Computed values

Calculations on ordered Ba0.5Ca0.5TiO3 in P4/mmm with TPSS yield a theoretical direct band gap of 2.331 eV.
With mBJ, we obtain for ordered ZrGe0.5Si0.5O4 in Cmm2 a theoretical direct band gap of 3.991 eV.
Calculations on a sheet of SnO2 with HSEsol yield a theoretical direct band gap of 4.870 eV.
Calculations on ordered Ge0.25Si0.75O2 in P2/m with GW (G0W0@PBE) yield a theoretical direct band gap of 6.103 eV.
Calculations on half-Heusler NiTiSi with GW (G0W0@PBE) yield a theoretical direct band gap of 2.174 eV.
Calculations on NaRbO in P4/nmm (pressurized to 6 GPa) with HSE06@PBE yield a theoretical direct band gap of 3.278 eV.
With PBE, we obtain for ordered Ga0.5Al1.5O3 in R3 a theoretical direct band gap of 4.609 eV. Measurements on Ga0.5Al1.5O3 (alloy, R-3c) find a band gap of 7.88 eV (film, XPS energy-loss onset).
With vdW-DF-cx, we obtain for ordered Hg0.25Cd0.75S0.75Te0.25 in Cm (with the lattice vectors of HgZn3S3Te) (remark: doubtful: a control may not isolate what it is meant to, or may not be quite as described) a theoretical direct band gap of 0.230 eV.